First-principles data

[hybrid DFT (HSE06)] Pr2Te4O11 (C2/c) (remark: 4f levels left out): calculated smallest direct band-gap energy Eg,dir = 4.93 eV
[hybrid DFT (HSE06)] Ga2GeS (I-42d): calculated smallest direct band-gap energy Eg,dir = 1.65 eV, calculated E_gap with SO coupling = 1.62 eV
[hybrid DFT (HSE06)] Zn2Ti3O8 (P63mc): calculated smallest direct band-gap energy Eg,dir = 4.12 eV
[DFT-PBEsol] Rh₂BaSi₉ (No. 15): calculated smallest direct band-gap energy Eg,dir = 0.24 eV
[hybrid DFT (HSE06)] chalcopyrite InLiS₂: calculated smallest direct band-gap energy Eg,dir = 3.31 eV [experiment: InLiS2 (Pna21): band gap = 3.56 eV (295 K, optical transmittance)]
[r²SCAN+U] NiZnGeO₄ (No. 91): calculated smallest direct band-gap energy Eg,dir = 2.51 eV
[hybrid DFT (HSE06)] TiPb₃O₆ (No. 36): calculated smallest direct band-gap energy Eg,dir = 2.14 eV
[hybrid DFT (HSE06)] NbCu₂KS₄ (No. 40): calculated smallest direct band-gap energy Eg,dir = 2.76 eV
[hybrid DFT (HSE06)] SnIn₁₀S₁₄ (No. 6): calculated smallest direct band-gap energy Eg,dir = 1.85 eV, calculated E_gap with SO coupling = 1.66 eV
[hybrid DFT (HSE06)] KMgSb (P4/nmm): calculated smallest direct band-gap energy Eg,dir = 1.88 eV, calculated E_gap with SO coupling = 1.67 eV
[hybrid DFT (HSE06)] AlGd₃O₆ (No. 36): calculated smallest direct band-gap energy Eg,dir = 5.91 eV
[hybrid DFT (HSE06)] IO₃ (No. 2): calculated smallest direct band-gap energy Eg,dir = 3.52 eV
[hybrid DFT (HSE06)] Sc7PI12 (R-3): calculated smallest direct band-gap energy Eg,dir = 0.34 eV, calculated E_gap with SO coupling = 0.34 eV
[hybrid DFT (HSE06)] Tb3NS3 (Pnma) (remark: 4f levels left out): calculated smallest direct band-gap energy Eg,dir = 2.17 eV
[hybrid DFT (HSE06)] Ba2SrI6 (P-62m): calculated smallest direct band-gap energy Eg,dir = 3.70 eV, calculated E_gap with SO coupling = 3.34 eV
[hybrid DFT (HSE06)] rhombohedral Bi₂Se₃ (No. 166): calculated smallest direct band-gap energy Eg,dir = 0.68 eV [experiment: band gap = 0.27 eV (tetradymite, 298 K)]